DFT results

r²SCAN run on Fe3Al2Si4 (Cmcm) finished: E_f = -0.25 eV atom⁻¹
r²SCAN run on RbAgC2 (#131) finished: Voigt–Reuss–Hill shear modulus = 12.04 GPa, VRH-averaged elastic modulus E = 31.29 GPa, C11 = 152.1 GPa, C12 = 4.85 GPa, C13 = 6.98 GPa
r2SCAN+D4 run on Ba4Bi2S (#139), pressurized to 4.5 GPa finished: volume per atom = 39.6 Å3/atom
r²SCAN run on MoPt2-type VNi2, biaxially strained by +3.6% in the (001) plane, cell otherwise fixed finished: density of states within about 0.2 eV of the Fermi energy = 0.939 states/eV per atom, mean Fermi speed = 3.270 10⁵ m/s, average in-plane stress (tensile positive) = 16.33 GPa
rVV10 run on As2Sb2Te3 (#166) finished: E_f = -0.02 eV atom⁻¹
GGA-PBEsol run on KRuO3 (#148), biaxially strained by +3% in the (0001) plane finished: volume per atom = 14.9 Å3/atom
r²SCAN run on Ba2GdSbO6 double perovskite finished: largest local magnetic moment (spin contribution) = 6.739 μB
r²SCAN run on epsilon-Fe2N-type tungsten semicarbide, +0.8% [0001] uniaxial strain finished: lattice parameter a = 5.221 angstrom, lattice constant c = 4.786 angstrom, mass density = 16.75 g/cm³, average nearest-neighbor distance = 2.104 angstrom, minimum first-shell distance around W = 2.099 angstrom, longest W bond length in the first coordination shell = 2.121 angstrom [experiment: unstrained W2C (P-31m): a = 5.19, c = 4.724 Å (neutron powder diffraction); unstrained W2C (hexagonal close-packed, P63/mmc): density = 17.2 g/cm³ (directly measured density)]
GGA-PBEsol run on RbKZnS (F-43m) finished: effective mass of electrons = 0.40 m0
TPSSh run on Ca4BiS2Cl (I4/mmm) finished: calculated band gap = 1.77 eV
GGA-PBEsol run on TiMnInC (#186) finished: C13 = 88.92 GPa, C33 = 251.3 GPa, C44 = 91.68 GPa, largest local magnetic moment (spin contribution) = 1.159 μB, Poisson's ratio (Voigt–Reuss–Hill average) = 0.245, longitudinal acoustic velocity (polycrystalline average) = 6.165 km s⁻¹
GGA-PBEsol run on MnAu3 (#221) (remark: not the ground state) finished: E_f = 0.02 eV atom⁻¹
EAM (force field) run on MgZrPd2 (#225) finished: Voigt–Reuss–Hill shear modulus = 33.82 GPa, VRH-averaged elastic modulus E = 93.57 GPa, C11 = 146.8 GPa, C12 = 127.1 GPa, C44 = 72.07 GPa, Poisson's ratio (Voigt–Reuss–Hill average) = 0.383
M05-2X run on zinc diphosphide (#33), pressurized to 10 GPa finished: calculated band gap = 4.09 eV [experiment: ZnP2 (β, monoclinic) at ambient pressure: band gap = 1.6 eV (single crystal, exciton series limit, exciton absorption series)]
GGA-PBEsol run on FeCo5Ga4 (#123) finished: density of states within about 0.2 eV of the Fermi energy = 0.555 states/eV per atom, spin polarization P close to the Fermi level = 13.57 %, largest local magnetic moment (spin contribution) = 2.774 μB
optB88-vdW run on germanium (#96), biaxially strained by +0.5% in the (001) plane finished: calculated lowest direct bandgap = 0.423 eV
r²SCAN run on Ti3CrC4 (#65) finished: E_f = -0.75 eV atom⁻¹
r²SCAN run on SrMnNiGa2 (#5) (remark: doubtful: it includes the strain energy of another functional's geometry) finished: E_f = -0.29 eV atom⁻¹
r2SCAN+D3(BJ) run on NiAgBr6 (C2/m), on the lattice of PdAgBr6 finished: density of states within about 0.2 eV of the Fermi energy = 0.653 states/eV per atom
r2SCAN+D3(BJ) run on HfTi2S4Se2 (#164), at the lattice parameters of HfZr2S4Se2 finished: 50th-percentile optical transition energy = 2.565 eV
rVV10 run on ZnCoS2 (#115), at the lattice parameters of ZnCoSe2 finished: total magnetic moment per atom = 0.00 Bohr magnetons per atom
GGA-PBEsol run on ordered Pb2HgSe2.5Te0.5 (#164) finished: C33 = 78.20 GPa, C44 = 20.94 GPa, Poisson's ratio (Voigt–Reuss–Hill average) = 0.353, longitudinal acoustic velocity (polycrystalline average) = 3.028 km s⁻¹, S-wave velocity of the polycrystalline material = 1.445 km s⁻¹, elastic Debye temperature θD = 161.0 K
HSE06+D3(BJ) run on C12H8Br2AuN4 (#2), pressurized to 10 GPa (remark: doubtful: the average over energy may be far from the value at the Fermi level itself, and can even change the other way) finished: density of states within about 0.4 eV of the Fermi energy = 0.098 states/eV per atom
HSE run on r-boron nitride, [1-100], [11-20] shear strain component = +3% (remark: doubtful) finished: orientationally averaged effective hole mass (harmonic average) = 0.882 m0
GW (G₀W₀@PBEsol) run on ordered Ta1.5Nb0.5O5 (#1), -3% [100] uniaxial strain finished: calculated band gap = 4.27 eV
r²SCAN run on ordered MgGe0.5Si0.5O3 (#9), +2.4% [001] uniaxial strain finished: lattice parameter a = 9.526 angstrom, lattice constant b = 8.839 angstrom, lattice constant c = 5.197 angstrom, mass density = 3.822 g/cm³, average nearest-neighbor distance = 1.750 angstrom, minimum first-shell distance around Mg = 2.007 angstrom
Stillinger-Weber (force field) run on Zn6SSe4Te (#156) finished: lowest optical phonon frequency at Γ (imaginary shown as negative) = 37.14 1/cm
HSE03 run on Sc2MnCdC (P4/mmm), on the lattice of Sc2MnAuC finished: calculated band gap = 0.00 eV
PBEsol+DMFT run on Nb2Co2GaSb (I-42d) finished: maximum PM-phase persistent d-shell moment = 0.052 μB, max. instantaneous d moment = 1.731 μB
GGA-PBEsol run on Mn2FePb3 (#65) finished: lowest optical phonon frequency at Γ (imaginary shown as negative) = 70.20 1/cm
r2SCANh run on ordered PbZnSe0.5Te1.5 (#115), pressurized to 3 GPa (remark: doubtful: the step to a band edge, which was taken from another method's bands, may not hold here) finished: calculated band gap = 0.26 eV
MACE-MPA-0 (machine-learned potential) run on Co4PdNi (Amm2) finished: volume per atom = 11.8 Å3/atom